Calculated properties

half-Heusler MnNiSb
functional: MS2
magnetic moment: 1.3 Bohr magnetons per atom
measured: saturation moment per atom = 1.33 μB (C1_b half-Heusler)

hcp elemental cadmium (P6₃/mmc)
functional: LDA, Reuss's bound, as under hydrostatic pressure
bulk modulus K: 62 GPa
measured: bulk modulus = 49.03 GPa (298 K)

magnesite (magnesium carbonate) (R-3c)
functional: HSE06
calculated E_gap: 7.2 eV

demicheleite-(Cl) (bismuth thiochloride) (Pnma)
functional: RPBE
remark: it relaxed far from the starting structure
lattice parameter a: 8.429 Å
cell length b: 4.104 Å
lattice constant c: 13.230 Å
measured: a = 7.7, b = 4, c = 9.87 Å (diffraction, on the paper's own axes)

iridium disulphide (Pnma)
functional: PBE
calculated E_gap: 0.5 eV
measured: optical gap = 0.9 eV (orthorhombic, polycrystal, p-type)

Th3P4-type La₃Te₄
functional: HSE06+D3
θ_D: 223 K
measured: Debye temperature = 205 K (calorimetric, low-temperature heat capacity)

spinel zinc iron oxide
functional: r2SCAN+D3
lattice parameter a: 8.403 Å
measured: a = 8.419 Å (powder XRD)

LuRh₂ Laves phase
functional: HSE06+D3
lattice parameter a: 7.305 Å
measured: a = 7.355 Å (diffraction)

beta-HfB₂O₅
functional: r2SCAN+D3
calculated minimum direct band gap: 5.15 eV

calcium gadolinium oxoborate (Cm)
functional: rev-vdW-DF2
second-order elastic constant C33: 160 GPa
second-order elastic constant C44: 27.5 GPa
second-order elastic constant C66: 50.6 GPa

lithium metagermanate (Cmc2₁)
functional: AM05
second-order elastic constant C33: 122 GPa
second-order elastic constant C44: 52.1 GPa
second-order elastic constant C66: 35.2 GPa

Li2WO3(TeO3) (P21/c), on the r2SCAN structure
functional: G₀W₀@r2SCAN
calculated minimum direct band gap: 5.80 eV